{"compound": "ordered Sn₀.₂Si₀.₈C", "space_group": "P3m1", "method": "LDA", "unit cell dimension a [angstrom]": 3.160, "unit-cell edge length c [angstrom]": 13.00}
{"compound": "B1 Cr1 Ti1", "space_group": "P6̄2m", "system": "chlorine-on-boron substitution (ClB) (next to 6 Cr and 3 Ti), 16.7% Cl doping", "method": "PBE", "unit cell dimension a [angstrom]": 6.159, "unit-cell edge length c [angstrom]": 3.107, "mean dopant–neighbour distance over the 9 closest atoms [angstrom]": 2.351, "atomic volume change ΔΩ/Ω_0 [%]": 2.655}
{"compound": "zinc-blende gallium phosphide", "method": "PBEsol", "unit cell dimension a [angstrom]": 5.436, "density ρ [g/cc]": 4.163, "nearest-neighbor distance averaged over all atoms [angstrom]": 2.354, "smallest interatomic separation [angstrom]": 2.354, "observed": "a = 5.451 Å (powder X-ray diffraction), density 4.138 g/cm³ (cubic, 300 K)"}
{"compound": "Ge9 Si5", "space_group": "Cm", "system": "phosphorus-on-silicon substitution (PSi) (site 2 of 5), on 1 of 15 sublattice sites", "method": "PBEsol", "unit cell dimension a [angstrom]": 6.868, "cell parameter along the b axis [angstrom]": 3.954, "unit-cell edge length c [angstrom]": 22.65, "mean dopant–neighbour distance over the 4 closest atoms [angstrom]": 2.417, "atomic volume change ΔΩ/Ω_0 [%]": 0.021}
{"compound": "Ge2 N4 Si1", "space_group": "Pm", "method": "PBEsol", "unit cell dimension a [angstrom]": 7.907, "cell parameter along the b axis [angstrom]": 3.024, "unit-cell edge length c [angstrom]": 7.913, "lattice angle β of the conventional cell [degrees]": 120.0}
{"compound": "Hf1 Pt1 S4", "space_group": "C2/m", "method": "r2SCAN+D3(BJ)", "unit cell dimension a [angstrom]": 12.84, "cell parameter along the b axis [angstrom]": 3.578, "unit-cell edge length c [angstrom]": 5.944, "density ρ [g/cc]": 6.696, "nearest-neighbor distance averaged over all atoms [angstrom]": 2.436, "lattice angle β of the conventional cell [degrees]": 114.2}
{"compound": "Mg1 O6 Pb1 Sn2", "space_group": "R3", "system": "chlorine-on-oxygen substitution (ClO) (3-fold site), on 1 of 18 sublattice sites", "method": "PBE", "unit cell dimension a [angstrom]": 5.679, "unit-cell edge length c [angstrom]": 15.32, "mean dopant–neighbour distance over the 3 closest atoms [angstrom]": 2.689, "atomic volume change ΔΩ/Ω_0 [%]": 5.647}
{"compound": "ordered Mg₀.₅Zn₀.₅O", "space_group": "P3m1", "system": "nitrogen-on-oxygen substitution (NO) (site 4 of 6), 5.56% N doping", "method": "PBEsol", "unit cell dimension a [angstrom]": 3.263, "unit-cell edge length c [angstrom]": 15.46, "mean dopant–neighbour distance over the 4 closest atoms [angstrom]": 1.965, "atomic volume change ΔΩ/Ω_0 [%]": 0.116}
{"compound": "C3 Nb1 Ta1 V1", "space_group": "P3m1", "system": "titanium-on-niobium substitution (Ti_Nb), on 1 of 4 sublattice sites", "method": "r2SCAN", "unit cell dimension a [angstrom]": 3.103, "unit-cell edge length c [angstrom]": 7.491, "mean dopant–neighbour distance over the 6 closest atoms [angstrom]": 2.192, "atomic volume change ΔΩ/Ω_0 [%]": -0.750}
{"compound": "zinc silicon nitride", "space_group": "R3̄m", "method": "PBEsol", "unit cell dimension a [angstrom]": 2.821, "unit-cell edge length c [angstrom]": 14.90, "density ρ [g/cc]": 5.894, "nearest-neighbor distance averaged over all atoms [angstrom]": 1.986, "mean separation ⟨d⟩ between silicon and its 6 closest neighbors [angstrom]": 1.916}
{"compound": "Ir1 Mn6 Pt1", "space_group": "P6̄m2", "system": "copper-on-manganese substitution (CuMn) (site 2 of 2), +1% equibiaxial strain parallel to (0001), Cu doping level 8.33%", "method": "PBE", "remark": "doubtful", "unit cell dimension a [angstrom]": 5.250}
{"compound": "molybdenum diselenide", "system": "nanosheet", "method": "PBEsol", "unit cell dimension a [angstrom]": 3.269, "vertical height h between the lowest and highest atoms [angstrom]": 3.331}
{"compound": "2H-aluminum nitride", "system": "tin-on-aluminum substitution (SnAl), on 1 of 24 sublattice sites", "method": "PBEsol", "unit cell dimension a [angstrom]": 3.132, "unit-cell edge length c [angstrom]": 5.039, "mean dopant–neighbour distance over the 4 closest atoms [angstrom]": 2.154, "atomic volume change ΔΩ/Ω_0 [%]": 2.307}
{"compound": "C3 Hf2 N1 Ti2", "space_group": "R3̄m", "system": "manganese-on-titanium substitution (MnTi), on 1 of 8 sublattice sites", "method": "PBE", "unit cell dimension a [angstrom]": 3.173, "unit-cell edge length c [angstrom]": 30.60, "mean dopant–neighbour distance over the 6 closest atoms [angstrom]": 2.178, "atomic volume change ΔΩ/Ω_0 [%]": -0.909}
{"compound": "ordered Ge₁.₅Si₁.₅N₄", "space_group": "R3", "system": "antimony-on-germanium substitution (SbGe), on 1 of 6 sublattice sites", "method": "LDA", "unit cell dimension a [angstrom]": 9.397, "unit-cell edge length c [angstrom]": 5.845, "mean dopant–neighbour distance over the 4 closest atoms [angstrom]": 2.030, "atomic volume change ΔΩ/Ω_0 [%]": 3.000}
{"compound": "Si4 Ti3 V1", "space_group": "Pmmm", "system": "tantalum-on-titanium substitution (Ta_Ti) (site 3 of 3), on 1 of 12 sublattice sites", "method": "PBEsol", "unit cell dimension a [angstrom]": 3.502, "cell parameter along the b axis [angstrom]": 4.204, "unit-cell edge length c [angstrom]": 7.514, "mean dopant–neighbour distance over the 12 closest atoms [angstrom]": 2.745, "atomic volume change ΔΩ/Ω_0 [%]": 0.563}
{"compound": "InAl4Sb5", "space_group": "Cm", "system": "S substituting for Sb (site 2 of 5), 1 in 15", "method": "r2SCAN", "unit cell dimension a [angstrom]": 7.653, "cell parameter along the b axis [angstrom]": 4.396, "unit-cell edge length c [angstrom]": 18.02, "mean dopant–neighbour distance over the 4 closest atoms [angstrom]": 2.514, "atomic volume change ΔΩ/Ω_0 [%]": -1.995}
{"compound": "sodium manganese dioxide", "space_group": "P2/c", "system": "zinc-on-manganese substitution (ZnMn), on 1 of 8 sublattice sites", "method": "PBE", "unit cell dimension a [angstrom]": 2.882, "cell parameter along the b axis [angstrom]": 6.353, "unit-cell edge length c [angstrom]": 5.625, "mean dopant–neighbour distance over the 4 closest atoms [angstrom]": 2.022, "atomic volume change ΔΩ/Ω_0 [%]": -0.208}
{"compound": "Nb1 S3 Se1 W1", "space_group": "Cm", "method": "PBE+D3(BJ)", "unit cell dimension a [angstrom]": 12.08, "cell parameter along the b axis [angstrom]": 3.267, "unit-cell edge length c [angstrom]": 5.662, "density ρ [g/cc]": 6.798, "nearest-neighbor distance averaged over all atoms [angstrom]": 2.437, "lattice angle β of the conventional cell [degrees]": 98.89}
{"compound": "Ni3 Sb2 Sn2", "space_group": "C2/m", "method": "PBEsol", "unit cell dimension a [angstrom]": 12.10, "cell parameter along the b axis [angstrom]": 4.022, "unit-cell edge length c [angstrom]": 5.301, "density ρ [g/cc]": 8.772, "nearest-neighbor distance averaged over all atoms [angstrom]": 2.575, "lattice angle β of the conventional cell [degrees]": 105.4}
{"compound": "Fe1 Ni2 Pt1", "space_group": "Cmmm", "system": "palladium-on-nickel substitution (PdNi), 6.25% Pd doping", "method": "PBEsol", "unit cell dimension a [angstrom]": 5.138, "cell parameter along the b axis [angstrom]": 7.202, "unit-cell edge length c [angstrom]": 2.629, "mean dopant–neighbour distance over the 12 closest atoms [angstrom]": 2.625, "atomic volume change ΔΩ/Ω_0 [%]": 1.250}
{"compound": "W3VS8", "space_group": "P-6m2", "system": "Bi substituting for W (site 2 of 2), 16.7% Bi", "method": "PBE+D3(BJ)", "unit cell dimension a [angstrom]": 3.179, "unit-cell edge length c [angstrom]": 24.38, "mean dopant–neighbour distance over the 6 closest atoms [angstrom]": 2.798, "atomic volume change ΔΩ/Ω_0 [%]": 3.589}
{"compound": "B1 zirconium nitride", "method": "PBE", "unit cell dimension a [angstrom]": 4.584, "density ρ [g/cc]": 7.257, "nearest-neighbor distance averaged over all atoms [angstrom]": 2.292, "smallest interatomic separation [angstrom]": 2.292, "observed": "a = 4.575 Å, density 7.09 g/cm³ (cubic, 298 K)"}
{"compound": "C7 Ge1", "space_group": "P4̄3m", "system": "calcium-on-germanium substitution (CaGe), on 1 of 8 sublattice sites", "method": "LDA", "unit cell dimension a [angstrom]": 3.834, "mean dopant–neighbour distance over the 4 closest atoms [angstrom]": 2.017, "atomic volume change ΔΩ/Ω_0 [%]": 1.142}
{"compound": "Bi1 I2 S2 Sb1", "space_group": "Pmc2₁", "method": "PBE+D3(BJ)", "unit cell dimension a [angstrom]": 4.106, "cell parameter along the b axis [angstrom]": 10.13, "unit-cell edge length c [angstrom]": 8.438, "density ρ [g/cc]": 6.138, "nearest-neighbor distance averaged over all atoms [angstrom]": 2.768, "mean spacing of neighbouring layers [angstrom]": 10.13}
{"compound": "barium iron niobate", "space_group": "P4/mmm", "method": "PBEsol", "unit cell dimension a [angstrom]": 3.993, "unit-cell edge length c [angstrom]": 8.261}
{"compound": "Mo2 Re1 S5 Se1", "system": "nanosheet", "method": "PBEsol", "unit cell dimension a [angstrom]": 3.141, "cell parameter along the b axis [angstrom]": 16.65, "nearest-neighbor distance averaged over all atoms [angstrom]": 2.382, "vertical height h between the lowest and highest atoms [angstrom]": 3.235, "mean separation ⟨d⟩ between molybdenum and its 6 closest neighbors [angstrom]": 2.407}
{"compound": "Hf3 Sc1", "space_group": "P6₃/mmc", "system": "yttrium-on-scandium substitution (YSc), on 1 of 6 sublattice sites", "method": "PBE", "unit cell dimension a [angstrom]": 6.463, "unit-cell edge length c [angstrom]": 5.071, "mean dopant–neighbour distance over the 12 closest atoms [angstrom]": 3.226, "atomic volume change ΔΩ/Ω_0 [%]": 1.210}
{"compound": "NbWS2Te2", "space_group": "P-6m2", "method": "rev-vdW-DF2", "unit cell dimension a [angstrom]": 3.415, "unit-cell edge length c [angstrom]": 13.03}
{"compound": "Ir1 Si2", "space_group": "Fm3̄m", "method": "r2SCAN", "unit cell dimension a [angstrom]": 5.680}
{"compound": "Nb2CN", "space_group": "R-3m", "system": "Ti substituting for Nb, 7.14% Ti", "method": "r2SCAN", "unit cell dimension a [angstrom]": 3.141, "unit-cell edge length c [angstrom]": 15.43, "mean dopant–neighbour distance over the 6 closest atoms [angstrom]": 2.189, "atomic volume change ΔΩ/Ω_0 [%]": -0.816}
{"compound": "ordered NbAs₀.₂₅P₀.₇₅", "space_group": "Pmm2", "system": "zirconium-on-niobium substitution (ZrNb) (site 3 of 4), 6.25% Zr doping, -2% biaxial strain in the (001) plane ({001} in the parent tetragonal cell)", "method": "PBEsol", "unit cell dimension a [angstrom]": 3.271, "cell parameter along the b axis [angstrom]": 3.290, "unit-cell edge length c [angstrom]": 11.71, "mean dopant–neighbour distance over the 6 closest atoms [angstrom]": 2.587, "atomic volume change ΔΩ/Ω_0 [%]": 0.856}